Calculated properties

rhombohedral barium scandium oxide Ba3Sc4O9 [R-3] was studied in MACE-MPA-0 (machine-learned potential), where its lowest optical phonon at the zone centre (negative if imaginary) equals 51.97 cm⁻¹.
Within r2SCAN, hexagonal intermetallic CaPd2Ga3 [P6/mmm] is found to have a formation energy of -0.68 eV/atom.
MgCdSSe [Pmm2] was studied in LDA, where its calculated smallest direct gap equals 1.571 eV.
CsK2Bi [Immm] was studied in PBEsol, where its volume equals 41.1 Å³/atom.
Within PBEsol, tetragonal Na2BrF [P4/mmm] is found to have a volume of 20.6 Å³/atom.
Within PBEsol, gamma′-AlNi3 [Pm-3m] (+1% uniaxial strain along [001]) is found to have a lowest optical phonon at the zone centre (negative if imaginary) of 211.4 cm⁻¹.
monoclinic Zr4Te3S [Pm] was studied in HSE06, where its calculated band gap equals 0.00 eV.
A15 SnV3 was studied in HSE06, where its volume equals 14.8 Å³/atom. Experimentally, SnV3 (Pm-3n) has a volume of 15.44 Å³/atom (diffraction).